Simulation summary

formula & symmetry & system & theory & remark & heat of formation [eV/atom] & measured \\
\hline
ordered Cd0.5Hg0.5S0.5Se0.5 & P3m1 & - & r2SCAN & doubtful: it includes the strain energy of another functional's geometry & -0.47 & - \\
B3Ga3N5P & P-6m2 & - & LDA & doubtful: it includes the strain energy of another functional's geometry & -0.04 & - \\
Mg4AlNbO8 & I-4 & - & RPBE & doubtful: it includes the strain energy of another functional's geometry & -2.53 & - \\
GeSb2Se2Te2 & R3m & - & LDA & - & -0.17 & - \\
SnPtS2Se2 & P2/m & - & PBE+D3(BJ) & - & -0.45 & - \\
Cd2GaInO5 & P63/mmc & - & SevenNet-l3i5 (machine-learned potential) & - & -1.37 & - \\
ordered In0.75Ga0.25P & P-43m & - & PBE & doubtful: it includes the strain energy of another functional's geometry & -0.26 & - \\
ordered Hf0.5Zr0.5Se2 & R-3m & - & r2SCAN & - & -1.18 & - \\
ordered Ga0.75In0.25Sb & P3m1 & - & PBEsol & - & -0.08 & - \\
Al3PAs2 & I-4m2 & - & LDA & doubtful: it includes the strain energy of another functional's geometry & -0.50 & - \\
In3AlN2As2 & R3m & - & r2SCAN+rVV10 & doubtful: it includes the strain energy of another functional's geometry & -0.14 & - \\
ordered CrSe0.5Te0.5 & P-6m2 & - & MACE-MPA-0 (machine-learned potential) & - & -0.15 & - \\
gupeiite (Fe3Si) & - & - & LDA & doubtful: it includes the strain energy of another functional's geometry & -0.34 & formation enthalpy -81 kJ/mol \\
ordered Ta0.5Nb0.5N & P-6m2 & - & PBE & doubtful: it includes the strain energy of another functional's geometry & -1.16 & - \\
AuC2InMn6 & P4/mmm & - & PBE & - & -0.03 & - \\
Ca2MgPdZn & Imm2 & - & LDA & doubtful: it includes the strain energy of another functional's geometry & -0.44 & - \\
B2 TiRh & Pm-3m & - & revPBE & - & -0.72 & TiRh (phase not stated): formation enthalpy -143 kJ/mol (calorimetry at 1400 K, high-temperature mixing calorimetry) \\
β-N4Sn3 & - & - & PBE+D3 & doubtful: it includes the strain energy of another functional's geometry & 0.26 & - \\
CN3Ti4 & Pmmm & - & PBE & doubtful: it includes the strain energy of another functional's geometry & -1.52 & - \\
ZrSi5N8 & I-4 & - & PET-MAD-S 1.6 (machine-learned potential) & - & -1.16 & - \\
Cd2MgS3 & Pmn21 & - & PET-OMAD-S (machine-learned potential) & - & -0.89 & - \\
BiMn2O6Ti & R3 & - & WC & doubtful: it includes the strain energy of another functional's geometry & -1.90 & - \\
H8NbSb & C2/m & - & r2SCAN & doubtful: it includes the strain energy of another functional's geometry & 0.59 & - \\
Ge2Sc2Te5 & P-3m1 & P-3m1 ordered phase, 0% dissimilar pairs & rev-vdW-DF2 & - & -0.62 & - \\
BiFe2O6Ti & R3 & - & SCAN & doubtful: it includes the strain energy of another functional's geometry & -1.97 & - \\
Br6Ge2Mg & P-3m1 & - & vdW-DF & - & -1.36 & - \\
Mo7Ta & P2/m & - & PET-OMat-S (machine-learned potential) & - & -0.05 & - \\
AlBiS3 & P21/m & - & PET-OMat-S (machine-learned potential) & - & -0.67 & - \\
O2SnSr & Cmc21 & - & LAK & doubtful: it includes the strain energy of another functional's geometry & -2.13 & - \\
L21 AlFe2Mn & - & - & PBEsol & not the ground state & -0.20 & - \\
AsKSn & P63mc & - & AM05 & - & -0.43 & - \\
Pd3PtSi4 & Amm2 & - & PBEsol & - & -0.61 & - \\